Calculations on orthorhombic LiZrNO [No. 59] with GGA-PBEsol yield a calculated band gap of 1.71 eV.
Calculations on orthorhombic K2Li4BiSb [No. 25] (-2.25% uniaxial deformation along [001]) with r²SCAN yield an energy relative to the unstrained cell of 0.580 meV/atom and a uniaxial stress, positive in tension of -0.301 GPa.
Measurements on unstrained Ti2Rh (phase not stated) find a band gap of 0 eV (a metal, no gap). With HSE, we obtain for tetragonal Ti2Rh [No. 139] (-3% uniaxial deformation along [001]) a calculated band gap of 0.00 eV.
With HSE, we obtain for tetragonal ZrTiPdIn [No. 99] a density of states within about 0.2 eV of the Fermi level of 0.728 states/eV per atom.
Calculations on hexagonal SrCaNBr [No. 186] with evGW0@r2SCAN yield a calculated band gap of 3.56 eV.
With r²SCAN, we obtain for monoclinic CsHF [No. 12] (remark: doubtful) a static dielectric constant of 5.6.
With r2SCAN+SOC, we obtain for tetragonal CdGeBi2 [No. 122] (lattice fixed to that of CdPbBi2) a density of states within about 0.2 eV of the Fermi level of 0.200 states/eV per atom.
With HSE, we obtain for orthorhombic CdZnHg2STe3 [No. 38] (biaxially strained by -2.4% in the (001) plane) a volume of 30.6 Å³ per atom.
With LDA, we obtain for hexagonal YZrCu2Ge2 [No. 187] a density of states within about 0.2 eV of the Fermi level of 0.338 states/eV per atom.
With HSE, we obtain for monoclinic Ga2Al3O8 [No. 12] (remark: without LO-TO splitting) a highest zone-center phonon of 788 cm⁻¹.
Calculations on orthorhombic Ag2CdSiS2Se2 [No. 42] with LAK yield an electron effective mass of 0.19 electron masses.
With BEEF-vdW, we obtain for 1T-NbTe2 (at 2 GPa) a density of states within about 0.2 eV of the Fermi level of 0.693 states/eV per atom and a mean Fermi velocity of 4.276 10⁵ m/s.
With LDA, we obtain for BaIrGeO6 [P312] (remark: not the ground state; doubtful) a formation energy of -1.99 eV per atom.
With GGA-PBEsol, we obtain for cubic CsRbKBi [No. 216] an electron effective mass of 0.07 electron masses.
With WC, we obtain for trigonal Lu3YO6 [No. 156] a calculated smallest direct gap of 3.892 eV.
Calculations on tetragonal TiSiC2 [No. 115] with mBJ yield an electron effective mass of 0.62 electron masses.
With GGA-PBEsol, we obtain for Sc6SiGeC2 [Fm-3m] (+0.8% biaxial strain in the (001) plane) a calculated band gap of 0.00 eV.
Calculations on hexagonal ordered Sn0.5Ge0.5 [No. 187] with GGA-PBEsol (remark: without LO-TO splitting) yield a highest zone-center phonon of 246 cm⁻¹.
Calculations on Rb2CdF2I2 [I4/mmm] (-1% biaxial strain in the (001) plane) with CAM-B3LYP yield a calculated smallest direct gap of 6.430 eV.
Calculations on cubic TiNbCr4 [No. 216] with GGA-PBEsol (remark: without LO-TO splitting) yield a highest zone-center phonon of 427 cm⁻¹.
With SevenNet-l3i5+D3(BJ) (machine-learned potential), we obtain for FeCuC5N6O [I4mm] (+1.2% biaxial strain in the (001) plane) (remark: doubtful: it relaxed to a cell whose proportions differ from the given one's by over 8%) a lowest optical phonon at the zone centre (negative if imaginary) of 55.47 cm⁻¹.
Calculations on orthorhombic RbCa2Cl5 [No. 71] (at 6 GPa) with HSE06+BSE yield a binding energy of the lowest direct exciton of 0.828 eV and a refractive index at 589 nm with excitons of 1.890.
As measured, RuP4 (P-1) has a volume of 15.44 Å³/atom (diffraction). Calculations on orthorhombic RuP4 [No. 20] with r²SCAN yield a volume of 15.5 Å³ per atom.
With r²SCAN, we obtain for VP [I41md] (remark: without LO-TO splitting) a highest zone-center phonon of 408 cm⁻¹.